First-principles data

Ga3AlNAs3 (Pmm2), same cell size and shape as Ga3AlNP3
functional: evGW@r2SCAN
theoretical band gap: 1.13 eV

hexagonal WC (P-6m2), +2.4% uniaxial strain along [0001], other dimensions held
functional: rev-vdW-DF2
theoretical band gap: 0.00 eV
expt.: unstrained WC (P-6m2): band gap = 0 eV (a metal, no gap)

Cu3N (Pm-3m), biaxial ε_∥ = +2.25%, (001) plane
functional: LAK
theoretical band gap: 0.71 eV
expt.: unstrained Cu3N (anti-ReO3, Pm-3m): optical gap = 1.92 eV (UV-vis absorption)

Au2ZnGeS3Te (Cm)
functional: WC
theoretical band gap: 0.00 eV

ScHfIr2 (P4/mmm)
functional: PBEsol
theoretical band gap: 0.00 eV

VNbCSn (P-3m1)
functional: rev-vdW-DF2
theoretical band gap: 0.00 eV

kesterite Cu2ZnGeS4 (I-4), +1% biaxial strain in the (100) plane
functional: DD-PBE0+SOC
theoretical band gap: 1.64 eV
expt.: unstrained Cu2ZnGeS4 (I-4): band gap = 2.25 eV (single crystal, spectroscopic ellipsometry at room temperature)

Ca2ZnAsSb (Cmc21)
functional: HSE06
theoretical band gap: 1.17 eV